Computed values

Compound & Symmetry & System & Functional & Result & experiment \\
\hline
Heusler Co₂TiSn & - & - & revPBE & average volume per atom 14.4 Å³ per atom & volume = 13.96 Å³/atom (diffraction) \\
Heusler Ni₂HfSn & - & - & PBE+D3 & ΔEf -0.53 eV atom⁻¹ & - \\
monoclinic Pb₂Nb₂O₃(SeO₃)₄ & C2/c, monoclinic & r²SCAN-relaxed geometry & DD-r²SCANH with spin-orbit coupling & calculated VBM–CBM gap 4.71 eV & Pb2Nb2O3(SeO3)4 (monoclinic): band gap = 3.15 eV \\
cubic magnesium germanide & - & r²SCAN-relaxed geometry & GLLB-SC & calculated VBM–CBM gap 0.52 eV & band gap = 0.54 eV (antifluorite, 298 K, indirect) \\
wurtzite beryllia & P6₃mc, hexagonal & - & revPBE & ε∞ 3.10 & electronic permittivity = 2.95 (square of refractive index) \\
alpha-phosphorus sesquisulfide & - & - & r²SCAN & average volume per atom 27.0 Å³ per atom & volume = 24.29 Å³/atom (diffraction) \\
galena (lead(II) sulfide) & Fm3̄m, cubic & - & r²SCAN0 & calculated direct gap Eg^dir 1.55 eV & smallest direct gap = 0.41 eV (rocksalt, 300 K) \\
cubic perovskite potassium cobalt trifluoride & - & - & r²SCAN-L & ΔEf -2.44 eV atom⁻¹ & - \\
tetragonal holmium orthophosphate (HoPO₄) & I4₁/amd, tetragonal & - & HSE06 & average volume per atom 11.8 Å³ per atom & volume = 11.86 Å³/atom (diffraction) \\
rhombohedral antimony(III) telluride & - & - & r²SCAN+D4 & elastic constant C33 29.3 GPa; elastic constant C44 17.6 GPa; elastic constant C66 28.1 GPa & - \\
γ-nickel(II) orthosilicate & - & - & r²SCANh & elastic constant C33 386 GPa; elastic constant C44 111 GPa; elastic constant C66 111 GPa & C44 = 106 GPa (spinel, single crystal, 298 K) \\
CoP & Pnma & - & revTPSS & elastic constant C33 363 GPa; elastic constant C44 126 GPa; elastic constant C66 140 GPa & - \\